DFT results

CdGaSSb(11-20) surface (space group R3m, No. 160); DFT-r2SCAN; surface formation energy: 0.44 J/m^2
CN2Na2 (space group C2/m, No. 12); r²SCAN+rVV10; ΔE_f: -0.61 eV per atom
Ag5Pd6Sb(113) surface (space group Pmmm, No. 47); DFT-r2SCAN; surface formation energy: 1.11 J/m^2
TaTe4 (space group P4/mcc, No. 124); DFT-PBEsol; calculated energy gap: 0.00 eV; vs measured: band gap = 0 eV (metallic, no gap)
NaHoHf2O6 (space group Imm2); DFT-HSE06; density: 8.36 g/cm3; energy relative to competing phases: 53 meV/atom
K2CdSnO4 (space group P2/c); DD-RSH-CAM with spin-orbit coupling; calculated excess of the smallest direct bandgap over the fundamental bandgap at the DD-RSH-CAM level: 0.15 eV
O5SiZn2 (space group Imm2, No. 44); r²SCAN+rVV10; ΔE_f: -1.89 eV per atom
KAgSn3 (space group I4mm), (101) surface; DFT-r2SCAN; r2SCAN E_ads(CH4, molecular): -0.11 eV
Pu2O2Te (space group I4/mmm); DFT-r2SCAN; ΔE_f: -2.92 eV per atom
Ag16Ca7GaTe16 (space group P-3m1, No. 164); HSEsol; density: 6.49 g/cm3; energy relative to competing phases: 26 meV/atom
Sr2OCl2 (space group Ibam), Zr on Sr's site; the study of a defect in HSE06 (with r²SCAN+rVV10's lattice and size correction); donor level below the CBM (HSE06): 0.70 eV; depth of the deepest CTL from the closest band edge (HSE06 hybrid functional): 1.51 eV
Cd15Cu32MnO64 (space group I-4, No. 82); r²SCAN+U; average volume per atom: 10.6 Å3/atom
BiFe7O32P8 (space group P1, No. 1); r²SCAN+U (remark: the magnetic order is undecided); highest magnetic moment on any atom: 3.86 μ_B; μ_0M: 0.08 T; ferromagnetic stabilization energy relative to the lowest competing magnetic order: -14 meV per magnetic atom
ZrCoCu (space group Imma); DFT-r2SCAN; magnetic moment: 0.00 μ_B/atom
ScSbS3 (space group P21/m); HSE06+D3; average volume per atom: 22.0 Å3/atom
CrGaO3 (space group R32, No. 155); DFT-r2SCAN; density: 5.83 g/cm3; energy relative to competing phases: 30 meV/atom; atomisation energy per atom: 5.20 eV per atom